First-principles data

Ag1 Cl6 Cr1 Rb2 [R-3, #148], selenium replacing chlorine, sublattice concentration 1/18
functional: r²SCAN
remark: doubtful
net spin moment of the cell: 8 μB
largest spin moment on one atom: 2.856 μB

Ba2 Hf1 O6 Y1 [Fm-3m, #225], vanadium replacing hafnium, sublattice concentration 1/4
functional: HSE06
remark: doubtful: the cell isn't fully relaxed
density of states within about 0.4 eV of the Fermi level: 0.327 states/eV per atom
spin polarisation near the Fermi level: -74.81 %
net spin moment of the cell: 3 μB
largest spin moment on one atom: 0.209 μB

As1 Nb1 O4 [P-1, #2]
functional: HISS+SOC
calculated band gap: 4.56 eV

Sn5S6Se4 [Cm]
functional: r2SCAN+D3(BJ)
calculated widest gap near the Fermi level: 1.217 eV
calculated gap between filled and empty levels: 1.217 eV
expt.: SnS1.2Se0.8 (alloy, P-3m1): band gap = 1.71 eV (300 K, piezoreflectance)

Cl1 Hg1 Te1 [P-1, #2], 2D sheet, 4L
functional: r2SCAN+D3(BJ)+SOC
electron affinity: 4.47 eV

Ga3 Y1 [R-3m, #166], cadmium replacing gallium (12-fold site), sublattice concentration 1/36
functional: PBEsol
density of states within about 0.4 eV of the Fermi level: 0.316 states/eV per atom

In5Ga3Se6S2 [P3m1]
functional: PBEsol+D3
remark: doubtful: it includes the strain energy of another functional's geometry
formation energy: -0.55 eV/atom

Mn3 Ta1 Ti2(110) [P4/mmm, #123], film thickness 6.3 Å
functional: WC
remark: doubtful: it includes the strain energy of another functional's geometry
surface energy: 3.09 J/m2

Ge2 N4 Sn1 [Fd-3m, #227]
functional: r²SCAN
calculated band gap: 1.94 eV

Ba1 Bi1 Cu1(11-20) [P-6m2, #187], film thickness 9.3 Å
functional: HSE06
remark: doubtful: it includes the strain energy of another functional's geometry
surface energy: 0.60 J/m2

B1 Y1 [R-3m, #166], chlorine replacing boron, sublattice concentration 1/14
functional: PBEsol
remark: doubtful: this method may have relaxed the cell to another structure than the given one
substitution energy: 1.07 eV

Mo1 Si1 Ta1 [P-62m, #189], antimony replacing silicon (6-fold site), sublattice concentration 1/9
functional: r²SCAN
lattice constant a: 6.952 Å
lattice constant c: 3.363 Å
mean distance from the doped site to its 6 nearest neighbours: 2.570 Å
change in volume per atom: 2.665 %

CsBr2 [C2/m]
functional: PBEsol
formation energy: -1.40 eV/atom

Cu1 Pt2 Si2 Sr1(10-10) [P-3m1, #164], film thickness 7.2 Å
functional: r2SCAN+SOC
density of states within about 0.2 eV of the Fermi level: 0.474 states/eV per atom

Cl1 Cs3 F2 [P-3m1, #164]
functional: r²SCAN
volume: 31.5 Å³/atom

Au1 Co1 O2(11-20) [R-3m, #166], film thickness 4.3 Å
functional: LDA+U+SOC
largest spin moment on one atom: 2.882 μB
largest orbital moment on one atom, in size: 0.258 μB

Ba1 F6 Mn1 Zn1 [P312, #149], neutral vacant fluorine site, 27-atom simulation cell
functional: TASK
net spin moment of the cell: 14 μB
largest spin moment on one atom: 4.698 μB

P1 Sc1 Sr1(100) [P4/nmm, #129], film thickness 4.2 Å
functional: r2SCAN+SOC
density of states within about 0.2 eV of the Fermi level: 1.051 states/eV per atom

TiFePt2 [I4/mmm]
functional: PET-OMat-S (machine-learned potential)
elastic constant C44: 113.2 GPa
Poisson's ratio (Hill average): 0.248
longitudinal speed of sound in a polycrystal: 4.532 km/s
transverse speed of sound in a polycrystal: 2.624 km/s
elastic Debye temperature: 355.7 K

Magnéli phase Ti$_6$O$_{11}$ [P-1, #2], nitrogen replacing oxygen (site 3 of 11), sublattice concentration 1/22
functional: r²SCAN
lattice constant a: 5.566 Å
lattice constant b: 7.114 Å
lattice constant c: 9.717 Å
mean distance from the doped site to its 3 nearest neighbours: 1.896 Å
change in volume per atom: 0.197 %

O9 Pb3 Sn1 Zr2 [Cm, #8]
functional: r²SCAN
mean distance from Zr to its 5 nearest neighbours: 2.091 Å

As1 Ga3 In1 P3 [Amm2, #38], neutral vacant arsenic site, 32-atom simulation cell, with respect to the elemental phases
functional: AM05
remark: doubtful: it includes the strain energy of another functional's geometry
formation energy: 3.38 eV

Al1 La1 Mg1 Ni1, (110)-oriented film, ~8 Å thick, indexed on the ordered crystal's axes, outermost Al replaced by Ga
functional: PBEsol
calculated band gap: 0.00 eV

Au4Cu5Zn [C2/m], (010) surface, 7.7 Å film
functional: r2SCAN+SOC
work function: 4.75 eV

Fe3 Pt5 [C2/c, #15], aluminum replacing iron (next to 4 Fe and 8 Pt), sublattice concentration 1/12
functional: r2SCAN+rVV10
density of states within about 0.4 eV of the Fermi level: 0.573 states/eV per atom
spin polarisation near the Fermi level: -43.62 %
net spin moment of the cell: 42.89 μB
largest spin moment on one atom: 3.420 μB

Mo2AsS2 [P-1], neutral As vacancy, 30-atom cell
functional: r²SCAN
mean outward shift of the defect site's first shell of neighbours: 0.061 Å
largest shift of a host atom: 0.123 Å

ZrNi3Ge2 [P63/mmc]
functional: r²SCAN
calculated band gap: 0.00 eV

Nb1 Ni2 Ti1 Zn2(10-10) [P-3m1, #164], film thickness 14.7 Å
functional: PBEsol
surface energy: 2.58 J/m2

Co1 H6 K2 Mg1 [P-3, #147], neutral native hydrogen interstitial, 30-atom simulation cell, with respect to the elemental phases
functional: LDA
remark: doubtful: it includes the strain energy of another functional's geometry
formation energy: -0.41 eV

NbV2 [P63/mmc], Mo substituting for V (6-fold site), 4.17% Mo
functional: r²SCAN
density of states within about 0.4 eV of the Fermi level: 0.932 states/eV per atom

InGaTe3 [P21/c]
functional: HSE06
calculated widest gap near the Fermi level: 1.389 eV
calculated gap between filled and empty levels: 1.389 eV

CaAuAs [P63mc], (11-20) surface, 4.4 Å film
functional: PBEsol
ionization energy: 4.12 eV